Simulation summary

Within r²SCAN, GaVO₄ (space group No. 161) (remark: without LO-TO splitting) is found to have a highest zone-center phonon of 1035 cm⁻¹.
MgWO₄ (space group No. 12) was studied in r2SCANh (remark: without LO-TO splitting), where its highest zone-center phonon equals 990 cm⁻¹. Experimentally, MgWO4 (wolframite, P2/c) has a highest zone-centre phonon of 916.8 cm⁻¹ (single crystal, Raman scattering).
SrThP₂ (space group No. 141) was studied in r2SCAN+rVV10 (remark: without LO-TO splitting), where its highest zone-center phonon equals 264 cm⁻¹.
Ca₂SnC₆O₆N₆ (space group No. 148) was studied in r2SCANh (remark: without LO-TO splitting), where its highest zone-center phonon equals 1578 cm⁻¹.